Computed values

- InGaAlP3 [P3m1]: r2SCAN atomic volume 22.2 Å^3/atom
- alpha-KHF2 [I4/mcm], +1.5% uniaxial strain along [110], other dimensions held: LDA total energy per atom referenced to zero strain 0.659 meV atom⁻¹, longitudinal stress in uniaxial tension (+) or compression (−) 1.122 GPa
- SnBr2 [Pnma], -1.2% biaxial strain in the (001) plane: HSE06@PBE theoretical energy gap 3.04 eV; vs experimental value: unstrained SnBr2 (Pnma): band gap = 3.4 eV (powder, 300 K, diffuse reflectance)
- orthorhombic chromium oxide (CrO₃) [Ama2, no. 40], under uniaxial strain of +3% in the [100] direction: PBE+D3(BJ) atomic volume 14.8 Å^3/atom; vs experimental value: unstrained CrO3 (Ama2): volume = 14.71 Å³/atom (diffraction)
- orthorhombic tungsten molybdenum telluride (WMo₃Te₈) [Pmm2, no. 25]: LDA (remark: doubtful) hole conductivity effective mass (directional harmonic mean) 1.495 m_e
- monoclinic NbTi₅C₂N₂ [C2, no. 5], -1% biaxial strain parallel to (001): r2SCAN distance from N to its farthest first-shell neighbor 2.135 angstrom, relative change in the (001) interplanar spacing 0.653 %
- PtTe [R-3m], +1.5% biaxial strain in the (0001) plane, other dimensions held: PBE N(E) within ~0.2 eV of EF 0.489 states/eV per atom, mean Fermi speed 7.543 10⁵ m/s
- rhombohedral strontium scandium lead oxide (SrSc₂PbO₆) [R32, no. 155]: MACE-MPA-0 (machine-learned potential) E_form -2.67 eV atom⁻¹
- tetragonal Cd₂SSe [P4̄m2, no. 115], under uniaxial strain of -1% in the [100] direction: PBEsol atomic volume 26.1 Å^3/atom
- orthorhombic SnSiO₄ [Pmma, no. 51], P = 4.5 GPa: GLLB-SC (remark: doubtful) hole conductivity effective mass (directional harmonic mean) 1.591 m_e
- trigonal PbSi₃Ge₄ [P3m1, no. 156]: GFN1-xTB (tight binding) N(E) within ~0.2 eV of EF 0.176 states/eV per atom, Hill shear modulus 20.15 GPa, aggregate Young's modulus Y (VRH) 54.35 GPa, elastic tensor component C11 84.02 GPa, elastic tensor component C12 51.09 GPa, elastic tensor component C13 40.99 GPa
- monoclinic vanadium niobium sulfide (VNbS₄) [P2/m, no. 10]: PET-OMat-S (machine-learned potential) bulk elastic modulus 55 GPa
- trigonal Ru-Co compound RuCo [P3m1, no. 156], -2% biaxial strain parallel to (0001): PBEsol N(E) within ~0.2 eV of EF 1.086 states/eV per atom, spin polarization near EF 1.57 %, largest single-site spin moment (m_max) 1.407 μB, total energy per atom referenced to zero strain 19.10 meV atom⁻¹, mean in-plane stress σ∥ (positive = tensile) -13.32 GPa
- tetragonal lead titanium tin oxide (PbTi₂SnO₆) [P4/mmm, no. 123]: r2SCAN hole conductivity effective mass (directional harmonic mean) 0.427 m_e
- hexagonal nickel bismuth antimonide (Ni₄Bi₃Sb) [P6̄m2, no. 187], under uniaxial strain of -3% in the [11̄00] direction: PBEsol unit-cell parameter a 3.969 angstrom, c lattice constant 10.48 angstrom, mass per unit volume 11.21 g/cc, mean nearest-neighbor separation 2.602 angstrom, shortest Sb–neighbor distance in the first coordination shell 2.606 angstrom, distance from Sb to its farthest first-shell neighbor 2.635 angstrom
- Y2O2Te [I4/mmm], +2% biaxial strain in the (001) plane, other dimensions held: PBEsol hole conductivity effective mass (directional harmonic mean) 0.429 m_e, total energy per atom referenced to zero strain 10.34 meV atom⁻¹, mean in-plane stress σ∥ (positive = tensile) 4.416 GPa
- scheelite-type YVO₄ [I4₁/a, no. 88]: PET-MAD-S 1.6 (machine-learned potential) atomic volume 11.8 Å^3/atom; vs experimental value: YVO4 (I41/amd): volume = 13.28 Å³/atom (diffraction)
- SnSeTe [P-3m1], on the lattice of MoSeTe: PBE theoretical energy gap 0.00 eV
- rhombohedral scandium indium nitride (Sc₃In₂N₅) [R3̄m, no. 166], ε_biax = +2.4% in the (0001) plane, all other strains zero: PBEsol hole conductivity effective mass (directional harmonic mean) 0.564 m_e, total energy per atom referenced to zero strain 19.61 meV atom⁻¹, mean in-plane stress σ∥ (positive = tensile) 10.87 GPa
- ScSbTe3, sheet: LDA theoretical smallest valence-to-conduction band gap at the same k-point 0.820 eV
- monoclinic MoCrC₂S₂ [P2/m, no. 10]: r2SCAN (remark: doubtful: it includes the strain energy of another functional's geometry) E_form 0.51 eV atom⁻¹
- hexagonal ScB₃N₄ [P6̄m2, no. 187]: LDA N(E) within ~0.2 eV of EF 0.169 states/eV per atom
- orthorhombic cobalt lead hydride (CoPbH₃) [Cmcm, no. 63], ε_biax = +2.4% in the (010) plane, all other strains zero: LDA N(E) within ~0.2 eV of EF 0.407 states/eV per atom, total energy per atom referenced to zero strain 6.722 meV atom⁻¹, mean in-plane stress σ∥ (positive = tensile) 4.271 GPa
- orthorhombic zirconium tantalum silicide (ZrTaSi₂) [Pmc2₁, no. 26]: PBE N(E) within ~0.2 eV of EF 0.415 states/eV per atom
- orthorhombic silver copper tin germanide (Ag₃Cu₃SnGe) [Pmm2, no. 25], in the unit cell of Ag₃Cu₃SnSb: PBEsol mean nearest-neighbor separation 2.715 angstrom, mean Ge-site bond distance (CN = 12) 2.801 angstrom
- orthorhombic titanium tungsten oxide (TiWO₅) [Pmm2, no. 25]: LDA (remark: doubtful: the gap is so narrow that the bands may be crossed or inverted) theoretical smallest valence-to-conduction band gap at the same k-point 0.397 eV
- tetragonal Fe-Pt-Ni compound FePtNi₆ [P4/mmm, no. 123]: PBE N(E) within ~0.2 eV of EF 1.264 states/eV per atom, spin polarization near EF -67.02 %, largest single-site spin moment (m_max) 2.872 μB
- Sc2AlGaN4 [Pmmm]: PBEsol E_form -1.30 eV atom⁻¹
- tetragonal lead hafnium oxide (PbHfO₃) [P4mm, no. 99]: PBEsol lowest zone-center optical phonon frequency (negative if imaginary) -53.54 cm⁻¹, direction-averaged optical dielectric constant 6.119, mean long-wavelength refractive index 2.474, extraordinary minus ordinary refractive index -0.075
- PtPd3Si4 [Pm]: r2SCAN N(E) within ~0.2 eV of EF 0.267 states/eV per atom
- trigonal copper scandium aluminum oxide (Cu₂ScAlO₄) [P3̄m1, no. 164]: PBE CBM effective mass 0.59 m_e
- rhombohedral scandium aluminum oxide (ScAlO₃) [R3c, no. 161]: r2SCAN+D3(BJ)-ATM lowest zone-center optical phonon frequency (negative if imaginary) 243.4 cm⁻¹